{"compound": "rhombohedral HfZnO3", "space_group": "R32", "system": "uniaxial [0001] strain of +2.25%", "method": "PBE+U", "electron effective mass m* [m0]": 0.37}
{"compound": "triclinic Ga6P3As2Sb", "space_group": "P1", "method": "r²SCAN", "electron effective mass m* [m0]": 0.08}
{"compound": "cubic cadmium indium sulfide (CdIn2S4)", "space_group": "Fd-3m", "method": "SCAN", "electron effective mass m* [m0]": 0.14, "expt.": "electron mass = 0.19 m_e (single crystal, density-of-states mass from Seebeck and Hall measurements)"}
{"compound": "orthorhombic AlB2N3", "space_group": "Imm2", "system": "+1.5% shear, axes [010] and [001]", "method": "PBE+D3(BJ)", "electron effective mass m* [m0]": 0.41}
{"compound": "Al6AsSb5", "space_group": "P3m1", "method": "DFT-LDA", "electron effective mass m* [m0]": 0.12}
{"compound": "CaSrSn2O6", "space_group": "Fm-3m", "method": "DFT-LDA", "electron effective mass m* [m0]": 0.21}
{"compound": "tetragonal BaCaTi2O6", "space_group": "P4mm", "method": "PW91", "remark": "doubtful", "electron effective mass m* [m0]": 0.62}
{"compound": "orthorhombic hafnium titanate (HfTiO4)", "space_group": "P21212", "method": "r²SCAN", "remark": "doubtful", "electron effective mass m* [m0]": 4.20}
{"compound": "rhombohedral Ga3AlO6", "space_group": "R3", "system": "biaxially strained by -0.8% in the (0001) plane", "method": "GGA-PBEsol", "electron effective mass m* [m0]": 0.28}
{"compound": "trigonal InGa2P3", "space_group": "P3m1", "system": "biaxially strained by +0.5% in the (0001) plane", "method": "GLLB-SC", "electron effective mass m* [m0]": 0.12}
{"compound": "orthorhombic Mg3ZnO4", "space_group": "Pmmm", "system": "+1.12% shear, axes [001] and [100]", "method": "PBE+D3(BJ)", "electron effective mass m* [m0]": 0.29}
{"compound": "Al2PAs", "space_group": "P3m1", "method": "mBJ", "electron effective mass m* [m0]": 0.35}
{"compound": "h-boron nitride", "system": "biaxially strained by -1% in the (0001) plane", "method": "DFT-LDA", "electron effective mass m* [m0]": 0.50}
{"compound": "hexagonal ScBaPI2", "space_group": "P-6m2", "system": "under 6 GPa pressure", "method": "r²SCAN+rVV10", "electron effective mass m* [m0]": 1.03}
{"compound": "paraelectric SbSI", "space_group": "Pnma", "method": "DFT-LDA", "electron effective mass m* [m0]": 0.33}
{"compound": "orthorhombic TaNbV2O10", "space_group": "Amm2", "method": "GGA-PBE", "remark": "doubtful", "electron effective mass m* [m0]": 1.15}